Calculated properties

Q: What does DFT (LDA) give for monoclinic Sr₂Ca₃Ir₂ [C2/m]?
A: The calculated band gap is 0.0 eV.

Task: estimate the DFT-HSE06 result for rhombohedral RhPdO₂ [R-3m] (-2.4% [0001] uniaxial strain).
Answer: calculated band gap 0.0 eV
In the lab, unstrained RhPdO2 (R-3m) shows a band gap of 0 eV (metallic, no gap).

Q: What does DFT-r2SCAN give for monoclinic ScInO₃ [P2/m]?
A: The calculated band gap is 2.0 eV.

Task: estimate the DFT-HSE06 result for B2GaAl2N5 [I-4m2].
Answer: calculated band gap 4.3 eV

Task: estimate the HSE06+D3(BJ) result for Ce2GeCl2 [P-3m1] (at 2 GPa) (remark: doubtful).
Answer: calculated band gap 0.4 eV

Task: estimate the DFT-PBEsol result for Ta5Nb4 [Fmmm] (-2.25% uniaxial strain along [010], other dimensions held).
Answer: calculated band gap 0.0 eV

Q: What does DFT-HSE06 give for B2Al5As4Sb3 [R3m]?
A: The calculated band gap is 0.0 eV.

Task: estimate the DFT-HSE06 result for monoclinic SrPbCu₄O₆ [C2/m] (-1.5% [100] uniaxial strain).
Answer: calculated band gap 0.0 eV

Task: estimate the DFT-PBEsol result for Al4PAsSb2 [Cm] (-3% uniaxial strain along [001]).
Answer: calculated band gap 0.8 eV

Q: What does N12 give for Cu4Ag2Al9 [C2/m]?
A: The calculated band gap is 0.0 eV.

Task: estimate the HSE06+D3 result for GeBrF3 [Cmc21] (at 3 GPa).
Answer: calculated band gap 5.2 eV

Task: estimate the LDA (VWN) result for orthorhombic Fe₅Pd₆Ge [Immm].
Answer: calculated band gap 0.0 eV

Q: What does HSE06+D3 give for orthorhombic ScHSSe [Cmc2₁]?
A: The calculated band gap is 2.0 eV.

Q: What does WC give for rhombohedral InBiS₂ [R-3m] (+1.6% isotropic strain within the (0001) plane)?
A: The calculated band gap is 0.0 eV.

Task: estimate the DFT-r2SCAN result for monoclinic Cd₃Pb₅O₈ [Cm] (with the lattice vectors of Sr₃Pb₅O₈).
Answer: calculated band gap 1.7 eV

Q: What does DFT-HSE06 give for tetragonal Na₂PbSiSe₄ [I-42m]?
A: The calculated band gap is 1.3 eV.